Computed values

## rock-salt MgS (Fm$\bar{3}$m), under uniaxial strain of +1% in the [001] direction
PBEsol results
VRH shear modulus G: 54.04 GPa
Hill Young's modulus E$_H$: 131.2 GPa
elastic strain energy: 0.685 meV atom⁻¹
uniaxial stress (tension positive): 1.294 GPa
Poisson's ratio (Voigt–Reuss–Hill average): 0.214

## SiC (P3m1)
PET-OMAD-S (machine-learned potential) results
VRH shear modulus G: 177.4 GPa
Hill Young's modulus E$_H$: 416.5 GPa
energy relative to zinc blende: 2.61 meV atom⁻¹
Poisson's ratio (Voigt–Reuss–Hill average): 0.174
calculated Vickers hardness (empirical relation): 26.79 GPa
isotropic aggregate V$_P$: 11.82 km/s
experiment: SiC (hexagonal, P63mc): Young's modulus = 400 GPa; SiC (phase not stated): Poisson's ratio = 0.17 (ceramic grade SiC-1); SiC (α, P63mc): shear modulus = 197 GPa, Vickers hardness = 2500 kgf/mm² (pressureless-sintered dense commercial ceramic), longitudinal speed of sound = 12200 m/s, or 12.2 km/s (ceramic)

## tetragonal NbTi$_3$N$_4$ (P4/mmm)
GFN1-xTB (tight binding) results
VRH shear modulus G: 117.0 GPa
Hill Young's modulus E$_H$: 303.4 GPa
C11: 425.8 GPa
C12: 187.8 GPa
C13: 154.3 GPa
C33: 400.3 GPa

## Al3Pb (Pm-3m)
EAM (force field) results
VRH shear modulus G: 7.30 GPa
Hill Young's modulus E$_H$: 20.97 GPa
largest normal-mode wavenumber at the simulation cell's Brillouin-zone center: 182.5 1/cm
Poisson's ratio (Voigt–Reuss–Hill average): 0.437
isotropic aggregate V$_P$: 3.428 km/s
transverse acoustic velocity v$_T$ in polycrystalline form: 1.146 km/s

## zinc-blende ZnS (F$\bar{4}$3m), (001) in-plane biaxial strain of +2.4%
PBEsol results
VRH shear modulus G: 34.22 GPa
Hill Young's modulus E$_H$: 88.90 GPa
elastic strain energy: 5.316 meV atom⁻¹
Poisson's ratio (Voigt–Reuss–Hill average): 0.299
isotropic aggregate V$_P$: 5.359 km/s
experiment: unstrained ZnS (cubic, F-43m): Poisson's ratio = 0.31 (polycrystal, 293 K); unstrained ZnS (sphalerite, F-43m): shear modulus = 32.3 GPa (isotropic polycrystal average); unstrained ZnS (zincblende, F-43m): Young's modulus = 75 GPa; unstrained ZnS (β, F-43m): longitudinal speed of sound = 5.51 km/s

## rhombohedral LuZr$_2$B$_6$ (R$\bar{3}$m)
PET-OMAD-S (machine-learned potential) results
VRH shear modulus G: 196.5 GPa
Hill Young's modulus E$_H$: 458.5 GPa
largest normal-mode wavenumber at the simulation cell's Brillouin-zone center: 756.7 1/cm
energy of mixing ΔE$_{mix}$ (reference states: LuB$_2$ and ZrB$_2$, both in space group P6/mmm): -0.070 meV atom⁻¹
Poisson's ratio (Voigt–Reuss–Hill average): 0.167
isotropic aggregate V$_P$: 8.033 km/s

## tetragonal LuBi$_2$O$_4$Cl (P4/mmm)
PBEsol results
VRH shear modulus G: 42.04 GPa
Hill Young's modulus E$_H$: 107.4 GPa
C11: 181.0 GPa
C12: 101.7 GPa
C13: 33.86 GPa

## GaSb-I, (110) in-plane biaxial strain of +1%
PBEsol results
VRH shear modulus G: 30.20 GPa
Hill Young's modulus E$_H$: 75.02 GPa
elastic strain energy: 1.638 meV atom⁻¹
average in-plane stress (tensile positive): 1.051 GPa
Poisson's ratio (Voigt–Reuss–Hill average): 0.242
isotropic aggregate V$_P$: 4.018 km/s
experiment: unstrained GaSb (F-43m): Young's modulus = 85 GPa (polycrystal, 298 K), Poisson's ratio = 0.248 (isotropic average of measured elastic constants), longitudinal speed of sound = 4.3 km/s; unstrained GaSb (zincblende, F-43m): shear modulus = 35.4 GPa (isotropic polycrystal average)

## Heusler LuPd$_2$Pb (Fm$\bar{3}$m)
PET-OMAD-S (machine-learned potential) results
VRH shear modulus G: 24.08 GPa
Hill Young's modulus E$_H$: 67.13 GPa
C11: 119.6 GPa
C12: 98.82 GPa
C44: 41.82 GPa
Poisson's ratio (Voigt–Reuss–Hill average): 0.394

## trigonal InGaP$_2$ (P3m1)
PBEsol results
VRH shear modulus G: 39.28 GPa
Hill Young's modulus E$_H$: 100.0 GPa
C11: 127.3 GPa
C12: 48.96 GPa
C13: 37.54 GPa

## Sr (Im-3m)
PET-OMAD-S (machine-learned potential) results
VRH shear modulus G: 8.05 GPa
Hill Young's modulus E$_H$: 19.63 GPa
C11: 15.67 GPa
C12: 9.59 GPa
C44: 15.09 GPa
largest normal-mode wavenumber at the simulation cell's Brillouin-zone center: 104.2 1/cm
experiment: Sr (fcc, Fm-3m): Young's modulus = 16 GPa; Sr (α (A1), Fm-3m): shear modulus = 6.03 GPa (298 K)

## K3NaMg4Sb4 (I4mm)
PET-OMAD-S (machine-learned potential) results
VRH shear modulus G: 13.99 GPa
Hill Young's modulus E$_H$: 35.08 GPa
largest normal-mode wavenumber at the simulation cell's Brillouin-zone center: 271.4 1/cm
energy of mixing ΔE$_{mix}$ (reference states: NaMgSb and KMgSb, both in space group P4/nmm): 6.457 meV atom⁻¹
Poisson's ratio (Voigt–Reuss–Hill average): 0.253
isotropic aggregate V$_P$: 3.571 km/s

## fcc La
PET-OMAD-S (machine-learned potential) results
VRH shear modulus G: 1.61 GPa
Hill Young's modulus E$_H$: 4.74 GPa
C11: 30.50 GPa
C12: 26.46 GPa
C44: 1.39 GPa
Poisson's ratio (Voigt–Reuss–Hill average): 0.472
experiment: C11 = 34.5 GPa (fcc, single crystal, 298 K, metastable fcc phase), C12 = 20.4 GPa (fcc, single crystal, 298 K, metastable fcc phase), C44 = 18 GPa (fcc), Poisson's ratio = 0.28 (fcc, polycrystal, derived from measured elastic moduli); La (P63/mmc): Young's modulus = 38.4 GPa (low reliability); La (dhcp, P63/mmc): shear modulus = 14.9 GPa

## cubic PtAuCu$_6$ (Fm$\bar{3}$m)
EAM (force field) results
VRH shear modulus G: 36.90 GPa
Hill Young's modulus E$_H$: 100.5 GPa
largest normal-mode wavenumber at the simulation cell's Brillouin-zone center: 255.4 1/cm
energy of mixing ΔE$_{mix}$ (reference states: AuCu$_3$ and PtCu$_3$, both in space group Pm$\bar{3}$m): 41.93 meV atom⁻¹
Poisson's ratio (Voigt–Reuss–Hill average): 0.361
isotropic aggregate V$_P$: 3.617 km/s

## tetragonal AlB$_2$N$_3$ (I$\bar{4}$m2), (001) in-plane biaxial strain of -0.8%
PBEsol results
VRH shear modulus G: 223.1 GPa
Hill Young's modulus E$_H$: 541.5 GPa
C11: 704.0 GPa
C12: 42.71 GPa
C13: 177.8 GPa

## B1 SrS
PBEsol results
VRH shear modulus G: 34.65 GPa
Hill Young's modulus E$_H$: 85.45 GPa
C11: 122.9 GPa
C12: 18.55 GPa
C44: 26.20 GPa

## tetragonal Ca$_2$SeS (P4/mmm)
PET-OMAD-S (machine-learned potential) results
VRH shear modulus G: 36.16 GPa
Hill Young's modulus E$_H$: 88.65 GPa
largest normal-mode wavenumber at the simulation cell's Brillouin-zone center: 220.8 1/cm
energy of mixing ΔE$_{mix}$ (reference states: CaS and CaSe, both in space group Fm$\bar{3}$m): 15.35 meV atom⁻¹
Poisson's ratio (Voigt–Reuss–Hill average): 0.226
isotropic aggregate V$_P$: 5.533 km/s

## Ru5Pt (R32)
SevenNet-l3i5 (machine-learned potential) results
VRH shear modulus G: 71.63 GPa
Hill Young's modulus E$_H$: 198.4 GPa
C11: 362.7 GPa
C12: 236.6 GPa
C13: 239.7 GPa
C33: 437.9 GPa

## rhombohedral GeSe
PBEsol results
VRH shear modulus G: 34.93 GPa
Hill Young's modulus E$_H$: 84.73 GPa
C11: 118.1 GPa
C12: 24.96 GPa
C13: 30.35 GPa

## rock-salt RbBr (Fm-3m)
PBEsol results
VRH shear modulus G: 6.95 GPa
Hill Young's modulus E$_H$: 17.88 GPa
C11: 33.48 GPa
C12: 4.16 GPa
C44: 4.00 GPa
Poisson's ratio (Voigt–Reuss–Hill average): 0.286
experiment: shear modulus = 6.35 GPa (rock salt, single crystal, 300 K, Hill average of measured single-crystal constants, ultrasonic pulse), Young's modulus = 17 GPa (polycrystal, 298 K), C11 = 31.55 GPa (fcc, single crystal, 300 K, adiabatic, ultrasonic), C12 = 4.93 GPa (single crystal, 300 K), C44 = 4.08 GPa (at 4.2 K, on a single crystal), Poisson's ratio = 0.298 (rock salt, single crystal, 295 K, Hill average of single-crystal constants, ultrasonic pulse)

## cubic Ta$_3$AlC (Pm$\bar{3}$m)
SevenNet-l3i5 (machine-learned potential) results
VRH shear modulus G: 73.87 GPa
Hill Young's modulus E$_H$: 201.5 GPa
C11: 453.1 GPa
C12: 143.2 GPa
C44: 42.71 GPa
Poisson's ratio (Voigt–Reuss–Hill average): 0.364

## MgGeO$_3$ ilmenite
PET-OMAD-S (machine-learned potential) results
VRH shear modulus G: 94.98 GPa
Hill Young's modulus E$_H$: 241.0 GPa
C11: 347.6 GPa
C12: 134.4 GPa
C13: 87.26 GPa
C33: 272.7 GPa

## RuB2 (Fddd)
PBEsol results
VRH shear modulus G: 195.6 GPa
Hill Young's modulus E$_H$: 487.2 GPa
Poisson's ratio (Voigt–Reuss–Hill average): 0.245
isotropic aggregate V$_P$: 8.648 km/s
transverse acoustic velocity v$_T$ in polycrystalline form: 5.024 km/s
Debye temperature Θ$_D$ from the average sound velocity: 805.0 K
experiment: RuB2 (Pmmn): Young's modulus = 366 GPa (polycrystal, nanoindentation); RuB2 (orthorhombic, Pmmn): Debye temperature = 701 K (ceramic, calorimetric, heat capacity)

## wurtzite ZnSe
PBEsol results
VRH shear modulus G: 28.16 GPa
Hill Young's modulus E$_H$: 73.89 GPa
C11: 105.8 GPa
C12: 50.59 GPa
C13: 38.24 GPa
experiment: ZnSe (F-43m): shear modulus = 28.9 GPa (polycrystal, ultrasonic pulse-echo overlap), Young's modulus = 69 GPa